Computed values

Compound	Symmetry	System	Functional	Remark	Result	lab value
Cd6SSe5	P3m1	-	GGA-PBE	-	lattice constant a 4.356 Å; lattice constant c 21.33 Å	-
ordered Mg0.5Zn0.5O	R-3m	(11-20)-oriented surface, 6.0 Å thick film	GGA-PBEsol	-	electron affinity 3.8 eV	-
Ga2NAs	P-4m2	neutral Ga antisite on the As site (Ga_{As}), simulation box of 32 atoms	PBE+D3(BJ)	doubtful: the moment doesn't fit the electron count, so bands are partly filled on this k-mesh	net spin moment of the cell 0.740 μB; largest spin moment on one atom 0.162 μB	-
Ti2CN	R-3m	O-on-N substitution (O_{N}), substituted fraction x = 1/7	r2SCAN meta-GGA	-	substitution energy -2.0 eV	-
ordered Sn0.25Si0.5Ge0.25O2	P-1	-	MACE-MPA-0 (machine-learned potential)	-	shear modulus (Hill average) 145.6 GPa; Young's modulus (Hill average) 361.5 GPa; highest zone-centre vibration of the computed cell 832.2 cm⁻¹; energy of mixing from SnSi3O8 and SnGe3O8 in the C2/m structure -4.956 meV/atom; Poisson's ratio (Hill average) 0.241; longitudinal speed of sound in a polycrystal 8.835 km/s	-
ScVSi4	F222	(110)-oriented surface, 6.2 Å thick film	GGA-PBEsol	-	mean distance to the nearest neighbour 2.475 Å; distance between the film's outermost nuclei 5.394 Å; shortest distance between two atoms 2.419 Å	-
HfNbC2	R-3m	neutral Nb vacancy, 28-atom cell	r2SCAN meta-GGA	-	density of states within about 0.4 eV of the Fermi level 0.225 states/eV per atom	-
gamma-TiCu	P4/nmm	(100)-oriented surface, 9.2 Å thick film	WC	doubtful: it includes the strain energy of another functional's geometry	surface energy 2.3 J/m²	-
PbGe7	P3m1	neutral Ge vacancy (site 3 of 7), 32-atom cell, Pb-rich	GGA-PBE	doubtful: it includes the strain energy of another functional's geometry	defect formation energy -0.5 eV	-
BaHCl	-	(100) film, about 9 Å thick	r2SCAN meta-GGA	-	ionization potential 5.0 eV	-
ordered ReNi2Ga0.5Al0.5	C2/m	-	PET-OMat-S (machine-learned potential)	-	bulk modulus 209 GPa	-
AlB2P2As	Imm2	-	PET-OMat-S+D3(BJ) (machine-learned potential)	-	volume 15 Å³ per atom	-
NaZnP	P4/nmm	+3% biaxial strain in the (001) plane	GGA-PBE	-	lattice constant a 4.190 Å; lattice constant c 6.792 Å	unstrained NaZnP (P4/nmm): a = 4.066 Å
zinc-blende gallium mononitride	F-43m	(110)-oriented surface, 9.6 Å thick film	GGA-PBEsol	-	electron affinity 4.3 eV	GaN (P63mc): electron affinity 4.1 eV
BaPbSn2O6	I-42m	(100)-oriented surface, 8.8 Å thick film	GGA-PBE	-	mean distance to the nearest neighbour 2.154 Å; distance between the film's outermost nuclei 8.122 Å; shortest distance between two atoms 1.969 Å	-
ε-dititanium nitride	P42/mnm	neutral N vacancy (V_{N}), simulation box of 24 atoms	GGA-PBE	-	mean outward shift of the defect site's first shell of neighbours 0.029 Å; largest shift of a host atom 0.063 Å	-
Ag3Cd	P63/mmc	(0001)-oriented surface, 9.5 Å thick film	GGA-PBE	-	work function 4.4 eV	-
NiB (nickel monoboride)	Cmcm	neutral Ni vacancy (V_{Ni}), supercell of 24 atoms, under boron-rich conditions	r2SCAN meta-GGA	-	defect formation energy 1.2 eV	-
TiFeB2	Pmn21	-	GGA-PBE	not the ground state	net moment 0.3 μB per atom	-
ordered CdS0.4Se0.4Te0.2	Imm2	-	PET-OMAD-S (machine-learned potential)	-	shear modulus (Hill average) 15.58 GPa; Young's modulus (Hill average) 42.47 GPa; Poisson's ratio (Hill average) 0.362; longitudinal speed of sound in a polycrystal 3.640 km/s; transverse speed of sound in a polycrystal 1.690 km/s; elastic Debye temperature 187.2 K	-
Ag7Cu6Al	Pm	neutral Ag vacancy (next to 8 Ag, 2 Al and 2 Cu), 28-atom cell, from the pure elements	MACE-MPA-0 (machine-learned potential)	-	defect formation energy 0.6 eV	-
InSbSTe2	R3m	Se-on-Te substitution (Se_{Te}) (next to 3 Sb), substituted fraction x = 1/14	SevenNet-l3i5 (machine-learned potential)	doubtful: it includes the strain energy of another functional's geometry	substitution energy -0.2 eV	-
Ni2Ga3	P-3m1	(0001) surface, 9.9 Å film	GGA-PBE	-	mean distance to the nearest neighbour 2.448 Å; distance between the film's outermost nuclei 8.335 Å; shortest distance between two atoms 2.430 Å	-
TiPt2S2Se4	-	sheet	GGA-PBE	doubtful	electron affinity 4.8 eV	-
TaTi3Ge2Si6	C2	-	GGA-PBEsol	doubtful: it includes the strain energy of another functional's geometry	energy of formation -0.6 eV per atom	-
Nb3WTe6S2	-	sheet	r2SCAN+rVV10	doubtful: it includes the strain energy of another functional's geometry	energy of formation -0.5 eV per atom	-
CoNi3Al4	Im-3m	Si-on-Al substitution (Si_{Al}), substituted fraction x = 1/16	GGA-PBEsol	-	substitution energy 0.1 eV	-
Ti5Pd3Si8	Pm	-	MACE-MPA-0 (machine-learned potential)	-	bulk modulus 127 GPa	-
MnCoPdNi	Pmm2	(110)-oriented surface, 8.5 Å thick film	revPBE	doubtful: it includes the strain energy of another functional's geometry	surface energy 1.7 J/m²	-
hexagonal iron monogermanide	P6/mmm	(10-10)-oriented surface, 14.3 Å thick film	GGA-PBE	-	density of states within about 0.2 eV of the Fermi level 0.674 states/eV per atom; spin polarisation near the Fermi level -33.29 %; largest spin moment on one atom 2.089 μB	-
ordered GaP0.5Sb0.5	C2	-	GGA-PBE	-	bulk modulus 56 GPa	-
NiZrP2	P4/nmm	-	AM05	-	density of states within about 0.2 eV of the Fermi level 0.426 states/eV per atom	-